[GGA-PBEsol] Ga1 In1 P2 [P3m1, no. 156]: volume = 23 Å³/atom
[PET-OMat-S+D3(BJ) (machine-learned potential)] Ga1 In3 Se4 [P3m1, no. 156], biaxial ε_∥ = -3%, (0001) plane: volume = 27 Å³/atom
[MACE-MPA-0 (machine-learned potential)] Ag7CuNi4Sn4 [Pm]: volume = 17 Å³/atom
[LDA] Cd2 Ge1 O6 Sn1 [R3, no. 146]: volume = 12 Å³/atom
[r²SCAN] Ge1 Os1 [P213, no. 198]: volume = 15 Å³/atom
[PBE+D3(BJ)] Ga1 In1 O4 Zn1 [R3m, no. 160]: volume = 12 Å³/atom
[SevenNet-0 (machine-learned potential)] C1 Mn1 Mo1 N1 [P-6m2, no. 187]: volume = 10 Å³/atom
[GGA-PBE] NbNO [I41md], at 4 GPa: volume = 13 Å³/atom [lab value: NbNO (P21/c) at ambient pressure: volume = 10.65 Å³/atom (diffraction)]
[MACE-MPA-0 (machine-learned potential)] Au1 Co1 Nb1 Y1 [Amm2, no. 38], at p = 6 GPa: volume = 18 Å³/atom
[GGA-PBEsol] fluorite CeO2, biaxial ε_∥ = +2%, (111) plane: volume = 13 Å³/atom [lab value: unstrained CeO2 (Fm-3m): volume = 13.19 Å³/atom (295 K, diffraction)]
[PET-OMAD-S (machine-learned potential)] Cl1 Pb1 Sb1 Sn1 [Amm2, no. 38]: volume = 29 Å³/atom
[RPBE] La1 Tl2 [P63/mmc, no. 194]: volume = 32 Å³/atom